Calculated properties

We ran SevenNet-l3i5+D3(BJ) (machine-learned potential) on InBN2 (P-4m2, #115) (+3% uniaxial strain along [001]) and found that its volume is 10.2 Å³ per atom. When Al3Pd2Y (P6/mmm, #191) (+1.5% biaxial strain in the (10-10) plane) is calculated with HISS, the density of states within about 0.2 eV of the Fermi level is 0.346 states/eV per atom, the energy relative to the unstrained cell is 5.897 meV/atom and the mean in-plane stress, positive in tension is 3.587 GPa. We ran PET-MAD-S 1.6 (machine-learned potential) on ordered In0.75Al0.25N (R3m, #160) (remark: without LO-TO splitting) and found that its highest zone-center phonon frequency is 763 cm⁻¹. We ran DFT (r2SCAN) on Ni2PdMn (C2/m, #12) and found that its net magnetic moment is 1.37 μB per atom. We ran r2SCAN+D4 on BaRa3O4 (Cmmm, #65) (remark: doubtful) and found that its mean electron effective mass is 0.50 electron masses. When PO2 (Im-3, #204) is calculated with r2SCAN+D3(BJ)-ATM, the volume is 14.7 Å³ per atom. We ran hybrid DFT (HSE06) on Pb3BiZr4La4 (I4mm, #107) and found that its calculated band gap is 0.00 eV. When LaAlWO6 (P312) is calculated with DFT (r2SCAN), the formation energy is -3.07 eV per atom. When Cs2Li4Br5Cl (I-42m) is calculated with DFT (r2SCAN) (remark: without LO-TO splitting), the highest zone-center phonon frequency is 375 cm⁻¹. When NaCaLaF6 (P3) is calculated with DFT-PBEsol, the lowest optical phonon at the zone centre (negative if imaginary) is 88.63 cm⁻¹, the mean electronic relative permittivity is 2.500, the long-wavelength refractive index (mean over directions) is 1.581 and the birefringence (extraordinary less ordinary index) is 0.030. When Co4Sc2BCSi2 (Amm2, #38) is calculated with BEEF-vdW, the volume is 11.5 Å³ per atom. When Nb2Fe3Co (R-3m) is calculated with DFT (r2SCAN) (remark: doubtful), the lowest optical phonon at the zone centre (negative if imaginary) is 165.6 cm⁻¹. When RhRb3H6 (Fm-3m, #225) (-2.4% uniaxial strain along [110], other dimensions held) is calculated with DFT (r2SCAN), the energy relative to the unstrained cell is 1.404 meV/atom and the uniaxial stress, positive in tension is -1.172 GPa. We ran DFT (r2SCAN) on CoPdSi2 (P21, #4) and found that its mean distance from the Pd site to its 13 nearest neighbours is 2.657 Å. We ran SCAN on Ag2Mg2Ca (I4/mmm, #139) (+2% biaxial strain in the (100) plane, other dimensions held) and found that its density of states within about 0.2 eV of the Fermi level is 0.461 states/eV per atom. When SnRh2Cd (Fm-3m, #225) is calculated with DFT (r2SCAN) (remark: without LO-TO splitting), the highest zone-center phonon frequency is 180 cm⁻¹. When RhIr (P-6m2, #187) is calculated with DFT (r2SCAN), the volume is 14.0 Å³ per atom. We ran MACE-MPA-0 (machine-learned potential) on VCuPd2 (F222) and found that its volume is 14.0 Å³ per atom. When C15 ZrCr2 (Fd-3m) is calculated with OFR2, the density of states within about 0.2 eV of the Fermi level is 0.660 states/eV per atom. We ran BEEF-vdW on Nb2Pd3O8 (P-1, #2) and found that its mean electron effective mass is 1.87 electron masses. When In2Rh (Fm-3m, #225) is calculated with DFT (r2SCAN), the density is 8.747 g/cm³, the mean distance to the nearest neighbour is 2.737 Å, the lattice constant a is 6.321 Å and the mean distance from the In site to its 4 nearest neighbours is 2.737 Å. When ZrCs2Br6 (P-3m1, #164) is calculated with DFT (r2SCAN), the static dielectric constant is 7.7. When Ru2SrAs2 (I4/mmm, #139) is calculated with AM05, the density of states within about 0.2 eV of the Fermi level is 0.342 states/eV per atom. We ran PET-OMAD-S (machine-learned potential) on Ni3Nb2Mg (P4/mmm, #123) (-0.8% biaxial strain in the (001) plane) and found that its volume is 13.7 Å³ per atom. We ran DFT (r2SCAN) on Co2YSiP (I4mm, #107) and found that its net magnetic moment is 0.26 μB per atom. We ran DFT (r2SCAN) on Ba2NF (R-3m, #166) (+2.4% biaxial strain in the (0001) plane, other dimensions held) (remark: doubtful) and found that its mean electronic relative permittivity is 4.767 and its long-wavelength refractive index (mean over directions) is 2.183. We ran MS0 on Al2CuLiSe4 (I-4, #82) and found that its mean electron effective mass is 0.21 electron masses. When marcasite-type RuSb2 (Pnnm) is calculated with hybrid DFT (HSE06), the calculated smallest direct gap is 0.942 eV. As measured, it has a smallest direct gap of 0.79 eV (orthorhombic marcasite-type, single crystal, along c, infrared reflectivity). We ran DFT (r2SCAN) on Ir2Ni (P-3m1, #164) (on the lattice of RuIr2) and found that its density of states within about 0.2 eV of the Fermi level is 1.001 states/eV per atom, its mean Fermi velocity is 4.463 10⁵ m/s, its spin polarisation near the Fermi level is -17.34 %, its largest spin moment on one atom is 0.831 μB, its Drude plasma energy (mean over directions) is 7.269 eV and its Drude plasma energy (in the basal plane) is 7.512 eV. We ran DFT-PBEsol on ordered Si0.3Ge0.7 (R3m, #160) (+2% biaxial strain in the (0001) plane) and found that its volume is 22.6 Å³ per atom. When ordered Sr0.5Ca0.5F2 (Cmmm, #65) is calculated with r2SCAN+SOC, the volume is 17.6 Å³ per atom. We ran DFT-PBEsol on Cu3Rh2 (I4/mmm, #139) (remark: doubtful) and found that its net magnetic moment is 0.15 μB per atom.